crystal, symmetry, method, result, observed
MnBe2P2, P-3m1, hybrid DFT (HSE06), calculated minimum direct energy gap 2.01 eV, -
Br2Cl2Cs2Mg, No. 139, hybrid DFT (HSE06), calculated minimum direct energy gap 5.60 eV, -
delafossite AgFeO2, No. 166, hybrid DFT (HSE06), calculated minimum direct energy gap 2.42 eV; calculated band gap including spin-orbit coupling 2.37 eV, "optical gap = 1.82 eV (3-layer polytype, powder, diffuse reflectance)"
β-CsI3Sn, -, hybrid DFT (HSE06), calculated minimum direct energy gap 0.71 eV, -
MgO2Zn, No. 33, hybrid DFT (HSE06), calculated minimum direct energy gap 3.89 eV, "MgO2Zn (alloy, P63mc): band gap = 4.5 eV (film)"
Bi2O13SiSn4, No. 15, hybrid DFT (HSE06), calculated minimum direct energy gap 3.10 eV; calculated band gap including spin-orbit coupling 2.73 eV, -
tetragonal O2Zr, -, hybrid DFT (HSE06), calculated minimum direct energy gap 5.80 eV; calculated band gap including spin-orbit coupling 5.71 eV, "band gap = 5.8 eV (tetragonal); O2Zr (tetragonal, P42/nmc): smallest direct gap = 5.87 eV (film, nanostructure, 5 nm layers in Al2O3 nanolaminate, Al2O3 absorption subtracted, optical transmission and reflection)"
K3O4Ta, No. 62, hybrid DFT (HSE06), calculated minimum direct energy gap 5.78 eV; calculated band gap including spin-orbit coupling 5.74 eV, -
Ag3AlF12Li2Zn2, No. 88, hybrid DFT (HSE06), calculated minimum direct energy gap 3.86 eV, -
rocksaline MgN2W, -, hybrid DFT (HSE06), calculated minimum direct energy gap 2.41 eV; calculated band gap including spin-orbit coupling 1.61 eV, -
chalcopyrite BeSiAs2, I-42d, DFT (r2SCAN), calculated minimum direct energy gap 1.34 eV, -
CuAu-ordered CuGaS2, P-4m2, hybrid DFT (HSE06), calculated minimum direct energy gap 1.79 eV, "CuGaS2 (chalcopyrite, I-42d): band gap = 2.38 eV (298 K)"